Calculated properties

| compound | space group | case | experimental value | theory | remark | result |
|---|---|---|---|---|---|---|
| Ti2AgCu(110) | No. 99 | 6.7 Å thick film | - | PBE | - | density of electronic states g(E) within roughly 0.2 eV on either side of the Fermi level 1.145 states/eV per atom |
| Ge5STe4 | No. 8 | - | - | LDA | - | atomic volume 24.0 Å^3/atom |
| fcc Ni(111) | - | 10.2 Å thick film | bulk Ni (Fm-3m): band gap 0 eV (a metal, no gap) | PBE | - | calculated energy band gap 0.00 eV |
| GdCl3(0001) | No. 176 | 6.1 Å thick film | - | PBE | - | net magnetization 1.75 μB per atom |
| GeHf5N8 | Pm | C substituting for N (site 4 of 8), 12.5% C | - | PBEsol | - | a-axis lattice constant 8.044 Å; lattice constant b 3.522 Å; c 8.415 Å; average bond length at the dopant site (3 nearest neighbors) 2.097 Å; volume change per atom 2.013 % |
| LaLuZr2O7 | No. 74 | - | - | PBEsol | - | atomic volume 13.3 Å^3/atom |
| tetragonal SrTiO3 | I4/mcm | (100) surface, 11.0 Å film | SrTiO3 (perovskite, I4/mcm): band gap 3.25 eV (single crystal, 8 K, time-gated photoluminescence) | HSE06 | - | calculated energy band gap 4.07 eV |
| anatase HfO2(110) | - | 4.2 Å thick film | - | CHGNet 0.3.0 (machine-learned potential) | - | surface energy σ 1.66 J/m^2 |
| HfPtS4 | No. 10 | 2D sheet, layer number N = 1 | - | r2SCAN+rVV10 | doubtful: the cell's symmetry or starting geometry may have kept it from a lower structure | ionisation energy 6.30 eV |
| NbC | - | (001) film, about 11 Å thick, with Hf for the outermost Nb | - | PBEsol | - | density of electronic states g(E) within roughly 0.2 eV on either side of the Fermi level 0.312 states/eV per atom |
| BaPbSSe(11-20) | No. 160 | 9.0 Å thick film | - | HSE06@PBE | - | calculated minimum direct band gap 2.741 eV |
| Pb2ZrTiO6 | No. 107 | - | - | PBE | - | atomic volume 14.1 Å^3/atom |
| TiAsTe | No. 71 | - | - | LDA | - | calculated energy band gap 0.00 eV |
| Sn8Se3S5 | No. 8 | - | - | HSE06 | - | calculated energy band gap 1.17 eV |
| GeSiO4 | Cmmm | (010) surface, 6.1 Å film | - | HSE06@PBE | - | calculated minimum direct band gap 4.237 eV |
| bcc Fe(001) | - | 5.7 Å thick film | Fe (Im-3m): mean surface energy 2.1 J/m² (generally measured just below the melting point) | PBEsol | doubtful: it includes the strain energy of another functional's geometry | surface energy σ 3.06 J/m^2 |